Ti2SiO6 [C2] by DFT-PBE → V/N 18.0 Å^3/atom
AlBN2 [Cm], neutral O interstitial defect (O_{i}), relative to the pure elements, supercell of 32 atoms by rev-vdW-DF2 → formation energy -0.06 eV
Au3CuIn2 [P4mm], (110) surface, 7.5 Å film by DFT-PBEsol → density of states within about 0.2 eV of the Fermi energy 0.402 states/eV per atom
beta-NaFeO2-type InLiSe2(010) slab, 8.6 Å thick film by r2SCAN+rVV10 → electron affinity χ 4.10 eV
Bi2YLi3 [P-3m1] by PET-OMAD-S (machine-learned potential) → V/N 22.0 Å^3/atom
MnCoP2, slab model of the (010) surface, slab thickness of about 10 Å, indexed in the ordered cell, P atoms nearest the surface replaced with As by DFT-PBEsol → vacuum work function 4.69 eV
InGaTe2 [R-3m], As substituting for Te, 12.5% As by DFT-PBE → density of states within about 0.4 eV of the Fermi energy 0.369 states/eV per atom
Al3AsSb2 [Imm2], neutral Sb-site vacancy (V_{Sb}), relative to the pure elements, supercell of 30 atoms by DFT-PBE (remark: doubtful: it includes the strain energy of another functional's geometry) → formation energy 2.89 eV
wurtzite AlN [P6_3mc], neutral O interstitial defect (O_{i}), in the aluminum-rich limit, using a cell of 36 atoms by MACE-MPA-0 (machine-learned potential) → formation energy 1.29 eV
Al5SbPAs3 [Cm] by PW91 (remark: doubtful: it includes the strain energy of another functional's geometry) → alloy formation enthalpy from the Cm parent compounds Al5P2As3 and Al5Sb2As3 10.14 meV per atom
CoRhV2Ge2 [Pmn2_1] by DFT-PBEsol → theoretical energy gap 0.00 eV
cubic PbF2, S-for-F substitution (S_{F}), 1/16 substitution by DFT-PBEsol → net magnetic moment of the simulation cell (spin only) 1 μB, highest spin magnetic moment among all atomic sites 0.414 μB
In2MnO4 [Fd-3m] by DFT-PBEsol (remark: not the ground state) → D_calc 6.315 g/cm3, mean nearest-neighbor separation 2.106 Å, cell length a 9.017 Å, average bond length from Mn to its 4 closest atoms 2.075 Å; vs expt.: a = 9.007 Å (powder)
BN [F-43m], (110) surface, 5.1 Å film by DFT-PBE → electron affinity χ 3.92 eV; vs expt.: BN (cubic, F-43m): electron affinity -0.3 eV
VTa2CN2(010) slab [Amm2], 13.4 Å thick film by DFT (LDA) → density of states within about 0.2 eV of the Fermi energy 0.571 states/eV per atom
Ti3PbO8 [Cmmm], neutral Ti-site vacancy (V_{Ti}) (site 1 of 2), periodic cell with 24 atoms by DFT-PBEsol → mean radial shift ⟨Δr⟩ of the defect's first neighbours (negative if inward) 0.226 Å, maximum host-atom displacement Δr_max 0.372 Å